Calculated properties

B20 NiSi (P213), -1% uniaxial strain along [001] by PBEsol => volume 11.1 Å³ per atom [experimental value: unstrained NiSi (Pnma): volume = 12.09 Å³/atom (diffraction)]
SnSiO4 (C222_1) by r2SCAN => formation energy -2.21 eV per atom
Hg3CdBr8 (P-42m) by PBEsol+D3(BJ) => theoretical band gap 1.41 eV
TaP (P-6m2) by PBEsol => density of states within about 0.2 eV of the Fermi level 0.147 states/eV per atom, shear modulus (Hill average) 134.0 GPa, Young's modulus (Hill average) 333.2 GPa, elastic constant C11 310.2 GPa, elastic constant C12 125.1 GPa, elastic constant C13 170.1 GPa
Mo2WNbS8 (Pmm2), -2% isotropic strain within the (010) plane by r2SCAN+D3(BJ) => longest distance from S to its first shell of neighbours 2.440 Å, strain normal to the (010) plane 0.670 %
ZnCd3SeTe3 (R3m) by PBE => formation energy -0.49 eV per atom
FeBiO3 (R3c), +1% isotropic strain within the (10-10) plane by LDA => density of states within about 0.2 eV of the Fermi level 0.661 states/eV per atom, spin polarisation near the Fermi level -66.00 %, largest spin moment on one atom 2.178 μB, energy relative to the unstrained cell 1.219 meV/atom, mean in-plane stress, positive in tension 1.794 GPa [experimental value: unstrained FeBiO3 (rhombohedrally distorted perovskite, R3c): ordered moment = 4.11 μB (single crystal, for Fe)]
HfRuPdSi2 (I-4m2) by rSCAN => density of states within about 0.2 eV of the Fermi level 0.371 states/eV per atom